First-principles data

According to MACE-MPA-0+D3(BJ) (machine-learned potential), WGe2SiO8 in P3m1 has a wavenumber of the lowest-lying optical phonon at the Brillouin zone centre (negative if imaginary) of -155.6 cm⁻¹.
At the GGA-PBEsol level, AlSb in F-43m (+3% biaxial strain in the (111) plane) shows a wavenumber of the lowest-lying optical phonon at the Brillouin zone centre (negative if imaginary) of 292.1 cm⁻¹.
At the GGA-PBE level, a freestanding sheet of chromium(III) iodide shows a wavenumber of the lowest-lying optical phonon at the Brillouin zone centre (negative if imaginary) of 45.93 cm⁻¹.
According to SevenNet-0 (machine-learned potential), Na2TaNbO6 in R3 has a wavenumber of the lowest-lying optical phonon at the Brillouin zone centre (negative if imaginary) of 72.71 cm⁻¹.
According to SevenNet-l3i5 (machine-learned potential), AuCu3-type ScGa3 (in the unit cell of ScAl3) has a wavenumber of the lowest-lying optical phonon at the Brillouin zone centre (negative if imaginary) of 102.9 cm⁻¹.
According to GGA-PBEsol, Mg2CdZnO4 in Pm (+0.8% (001) biaxial strain) has a wavenumber of the lowest-lying optical phonon at the Brillouin zone centre (negative if imaginary) of 77.80 cm⁻¹.
According to PET-OMAD-S (machine-learned potential), BaSnS3 in P63/mmc has a wavenumber of the lowest-lying optical phonon at the Brillouin zone centre (negative if imaginary) of -38.56 cm⁻¹.
According to SevenNet-l3i5 (machine-learned potential), AgSn3 in Cmmm has a wavenumber of the lowest-lying optical phonon at the Brillouin zone centre (negative if imaginary) of -38.33 cm⁻¹.
At the GGA-PBE level, wurtzite aluminium phosphide (uniaxial strain ∥ [1-100]: +2%) shows a wavenumber of the lowest-lying optical phonon at the Brillouin zone centre (negative if imaginary) of 104.7 cm⁻¹ and an average electronic part of the relative permittivity of 8.202. As measured, unstrained AlP (F-43m) has an electronic permittivity of 7.5 (300 K).
According to PET-OMat-S (machine-learned potential), SnAu3 in I4/mmm has a wavenumber of the lowest-lying optical phonon at the Brillouin zone centre (negative if imaginary) of 47.86 cm⁻¹.
At the MACE-MPA-0 (machine-learned potential) level, Sn2GeSiO8 in Cmm2 shows a wavenumber of the lowest-lying optical phonon at the Brillouin zone centre (negative if imaginary) of 144.9 cm⁻¹.
At the GGA-PBEsol level, IrAl2 in I4/mmm shows a wavenumber of the lowest-lying optical phonon at the Brillouin zone centre (negative if imaginary) of 206.6 cm⁻¹.
According to SevenNet-0+D3(BJ) (machine-learned potential), HfPtS4 in P2/m has a wavenumber of the lowest-lying optical phonon at the Brillouin zone centre (negative if imaginary) of 42.49 cm⁻¹.
At the EAM (force field) level, 2H-gold shows a wavenumber of the lowest-lying optical phonon at the Brillouin zone centre (negative if imaginary) of 46.97 cm⁻¹.
At the GGA-PBE level, phenacite-type germanium(IV) nitride (P63 starting geometry) shows a wavenumber of the lowest-lying optical phonon at the Brillouin zone centre (negative if imaginary) of 104.5 cm⁻¹, an average electronic part of the relative permittivity of 5.201 and a zero-frequency electronic refractive index (directional average) of 2.280. Experiment gives Ge3N4 (Fd-3m) a refractive index of 2.4 (Brillouin scattering combined with laser ultrasonics).
According to MACE-MPA-0 (machine-learned potential), RuCoSnAl in P4mm has a wavenumber of the lowest-lying optical phonon at the Brillouin zone centre (negative if imaginary) of 130.9 cm⁻¹.